Simulation summary

| crystal | symmetry | system | method | remark | volume [Å³ per atom] | observed |
|---|---|---|---|---|---|---|
| C18H18Cl2N2O2 | P-1, #2 | -1% biaxial strain in the (010) plane | PET-OMat-S+D3(BJ) (machine-learned potential) | - | 9.8 | unstrained C18H18Cl2N2O2 (P-1): volume 10.47 Å³/atom (295 K, diffraction) |
| La2NiTiO6 | R-3, #148 | - | DFT (PBEsol) | not the ground state | 11.7 | - |
| Cd2Mg3S3Se2 | Imm2, #44 | -1.6% biaxial strain in the (010) plane | r2SCAN meta-GGA | - | 24.6 | - |
| HgO | I4/mmm | - | r2SCAN+rVV10 | - | 14.3 | HgO (Imm2): volume 16.13 Å³/atom (diffraction) |